{"compound": "InGa3P3Sb", "space_group": "P3m1", "system": "at 3 GPa", "method": "GGA-PBEsol", "calculated band gap [eV]": 0.00}
{"compound": "PdPtGe", "space_group": "P4/nmm", "system": "on the lattice of PdNiGe", "method": "HSE06 hybrid DFT", "calculated band gap [eV]": 0.00}
{"compound": "ReVS3Se", "space_group": "P3m1", "method": "LDA (VWN)", "calculated band gap [eV]": 0.00}
{"compound": "MgZn7O8", "space_group": "P3m1", "system": "+1.5% biaxial strain in the (0001) plane", "method": "HSE06 hybrid DFT", "calculated band gap [eV]": 2.82}
{"compound": "CsKAg2O4", "space_group": "C2", "system": "-3% biaxial strain in the (001) plane, other dimensions held", "method": "r2SCAN meta-GGA", "calculated band gap [eV]": 1.55}
{"compound": "KScSe2", "space_group": "R3m", "method": "DFT-LDA", "calculated band gap [eV]": 1.32}
{"compound": "Pb2CdSnSe4", "space_group": "R3m", "method": "HSE06 hybrid DFT", "calculated band gap [eV]": 0.66}
{"compound": "Al2Te3", "space_group": "Cm", "method": "GW (G₀W₀@HSE06)", "calculated band gap [eV]": 1.78, "experiment": "Al2Te3 (phase not stated): band gap = 2.5 eV"}
{"compound": "Zr4NiGa", "space_group": "I422", "method": "HSE06 hybrid DFT", "calculated band gap [eV]": 0.00}
{"compound": "ZrPt3S4Se4", "space_group": "P3m1", "method": "revTPSS", "calculated band gap [eV]": 0.59}
{"compound": "Al3P2As", "space_group": "I-4m2", "system": "+3% biaxial strain in the (001) plane", "method": "DD-RSH-CAM", "calculated band gap [eV]": 1.97}
{"compound": "MgHgO2", "space_group": "R-3m", "system": "+2.4% uniaxial strain along [0001], other dimensions held", "method": "TASK", "calculated band gap [eV]": 2.52}
{"compound": "vacancy-ordered double perovskite Rb2SnCl6", "space_group": "Fm-3m", "system": "+2% uniaxial strain along [001], other dimensions held", "method": "RS-DDH", "calculated band gap [eV]": 5.51, "experiment": "unstrained Rb2SnCl6 (Fm-3m): optical gap = 4.42 eV (powder, diffuse reflectance)"}
{"compound": "W2CoIr3", "space_group": "R-3m", "method": "HSE06 hybrid DFT", "remark": "not the ground state", "calculated band gap [eV]": 0.00}
{"compound": "Al5N2P2As", "space_group": "R3m", "system": "-3% uniaxial strain along [1-100], other dimensions held", "method": "HSE06 hybrid DFT", "calculated band gap [eV]": 0.00}
{"compound": "Pb5S2Se3", "space_group": "I4/mmm", "system": "+1.5% biaxial strain in the (001) plane", "method": "GW (G₀W₀@HSE06)", "calculated band gap [eV]": 0.88}
{"compound": "Ag2TeI4", "space_group": "I4/m", "system": "-0.8% biaxial strain in the (100) plane", "method": "SOGGA11-X", "calculated band gap [eV]": 4.03}
{"compound": "In2S3", "space_group": "C2/m", "method": "M08-HX", "calculated band gap [eV]": 4.27, "experiment": "In2S3 (I41/amd): band gap = 2.12 eV (powder, optical characterisation)"}
{"compound": "MgSe", "space_group": "P4/nmm", "method": "r2SCAN+D3(BJ)", "calculated band gap [eV]": 2.76, "experiment": "MgSe (zinc blende, F-43m): band gap = 4.05 eV (300 K)"}
{"compound": "Sb4S3SeTe2", "space_group": "R3m", "system": "+3.6% shear strain between [11-20] and [1-100]", "method": "r2SCAN+D3(BJ)-ATM", "calculated band gap [eV]": 0.17}
{"compound": "GaVO4", "space_group": "C2/m", "method": "evGW0@r2SCAN", "calculated band gap [eV]": 4.53}
{"compound": "AuAg5", "space_group": "P4/mmm", "method": "HSE06 hybrid DFT", "calculated band gap [eV]": 0.00}
{"compound": "GdSnAl3", "space_group": "I4mm", "method": "HSE03", "calculated band gap [eV]": 0.00}
{"compound": "TaNb2Si3C6", "space_group": "P3m1", "method": "GGA-PBEsol", "calculated band gap [eV]": 0.00}